Calculated properties

formula  symmetry  functional  volume [Å³/atom]  observed
RbInSiO4  #33  r²SCAN+rVV10  16.5  -
Li3Ce3BeB2  #189  DFT (r2SCAN)  17.3  -
alpha-BaAlF5  -  DFT (r2SCAN)  13.4  volume 13.55 Å³/atom (diffraction)
CsRbSiTe3  #12  r²SCAN+rVV10  41.9  -
Tl4SiO4  I41/a  hybrid DFT (HSE06)  24.9  -
Sr2Rh3As  #166  DFT (r2SCAN)  18.9  -
ReGa4  #229  DFT (r2SCAN)  19.0  -
Cs2CaSiTe4  #121  r²SCAN+rVV10  39.3  -
LiAlF4  #36  DFT (r2SCAN)  10.8  -
BaIn2P  #129  DFT (r2SCAN)  31.9  -
Rh3SnH  Pm-3m  DFT (r2SCAN)  12.5  -
Ti2Sb  #139  DFT (r2SCAN)  18.9  -
Mg2FeRuB2  #22  DFT (r2SCAN)  12.4  -
Zr4RhCu  #97  DFT (PBEsol)  18.7  -
Cs2SnP2O7  #100  r²SCAN+rVV10  18.3  -
Zr2Co  #140  DFT (r2SCAN)  18.6  volume 18.62 Å³/atom (diffraction)
ZrTeI  #2  r²SCAN+rVV10  33.0  -
K2NaPtGe4  #59  r²SCAN+rVV10  26.3  -
PdZnBi  F-43m  DFT (PBEsol)  20.8  -
AgAuI2  I-42d  r²SCAN+rVV10  33.7  -
Sn2P2Se6  #14  r²SCAN+rVV10  25.8  volume 25.25 Å³/atom (diffraction)
BaPtH6  #166  DFT (r2SCAN)  11.9  -
KB4N4Cl  #156  DFT (r2SCAN)  15.6  -
Li4SrP2  R-3m  DFT (r2SCAN)  17.8  -